Within optB88-vdW, the (010) surface of PdIn2 in I4/mmm (7.3 Å film) is found to have a surface energy per unit area of 0.73 J/m^2.
orthorhombic In3PAsSb(010) in #44 (8.7 Å thin film) was studied in PBEsol, where its ionization energy equals 4.70 eV.
Within PBE, tetragonal Al6Co7Ti in #123 is found to have a near-Fermi-level density of states (DOS, window half-width ≈ 0.4 eV) of 0.536 states/eV per atom, a DOS spin polarization near EF of 3.93 % and a largest single-site spin moment (m_max) of 0.165 μ_B.
alpha-quartz GeO2(0001) in #154 (7.6 Å thin film) was studied in PBE+D3(BJ), where its ionization energy equals 8.31 eV.
Within CHGNet 0.3.0 (machine-learned potential), rhombohedral RuFeBiMnO6 in #146 (remark: not the ground state; doubtful: the cell and its end members may not have kept one structure) is found to have a ΔE_mix vs. R3 MnBiFe2O6 and R3 MnBiRu2O6 of -38.68 meV atom⁻¹.
Within r²SCAN, the (10-11) surface of RhCo in R-3m (6.7 Å film) (remark: doubtful) is found to have a workfunction of 4.70 eV.
A neutral S vacancy (site 1 of 2) in monoclinic NbS2Cl2 in #12 (30-atom simulation cell, with respect to the elemental phases) was studied in vdW-DF-cx (remark: doubtful: it includes the strain energy of another functional's geometry), where its defect formation energy equals 1.14 eV.
Within r²SCAN, a 2D sheet of Pt3SnS2Se6 (remark: doubtful) is found to have an EA of 4.82 eV.
The (0001) surface of alpha-quartz SiO2 in P3221 (7.3 Å film) was studied in HSE06@PBE, where its computed lowest direct bandgap equals 5.557 eV. When bulk SiO2 (P42/mnm) is measured, the optical gap is 8.75 eV (single crystal, 290 K, optical absorption threshold).
Within PBE, trigonal NbTaC(11-20) in #156 (7.8 Å thin film) is found to have a workfunction of 3.50 eV.
Within PBE, a slab cut parallel to the (10-10) plane of Ti (approx. thickness 10 Å, Nb instead of the outermost Ti) is found to have a near-Fermi-level density of states (DOS, window half-width ≈ 0.2 eV) of 1.690 states/eV per atom.
Within BLYP, tetragonal BaTiO3 in P4mm is found to have a cell volume per atom of 14.2 Å3/atom. In experiments on it, the volume is 12.81 Å³/atom (298 K, diffraction).
Within PBE, monoclinic FeMnGe2(001) in #4 (9.4 Å thin film) is found to have a surface energy per unit area of 1.43 J/m^2.
rhombohedral CuCoHf2Ge2(11-20) in #160 (6.2 Å thin film) was studied in PBEsol, where its nearest-neighbor distance averaged over all atoms equals 2.440 Å, its distance between the top and bottom atomic planes of the slab equals 4.255 Å and its shortest interatomic distance equals 2.390 Å.
A neutral K vacancy in rhombohedral NbKO3 in #160 (cell size N_atoms = 35) was studied in PBE, where its mean outward NN displacement Δr around the defect equals 0.024 Å and its largest displacement of a host atom equals 0.043 Å.
Within r²SCAN, a neutral Na vacancy in monoclinic Cu2Na2TeO6 in #12 (cell size N_atoms = 33) is found to have a mean outward NN displacement Δr around the defect of 0.053 Å and a largest displacement of a host atom of 0.237 Å.